Mn2SiO4 in Pnma; optB86b-vdW; cell volume per atom 12 Å³/atom; vs measured: volume = 11.62 Å³/atom (diffraction)
Cs<sub>2</sub>ZnSn<sub>3</sub>Se<sub>8</sub> in P2<sub>1</sub>2<sub>1</sub>2<sub>1</sub>; rVV10; lattice parameter a 7.909 Å; b lattice parameter 12.564 Å; lattice parameter c 18.686 Å; vs measured: a = 7.815, b = 12.653, c = 18.375 Å (293 K, diffraction, on the paper's own axes)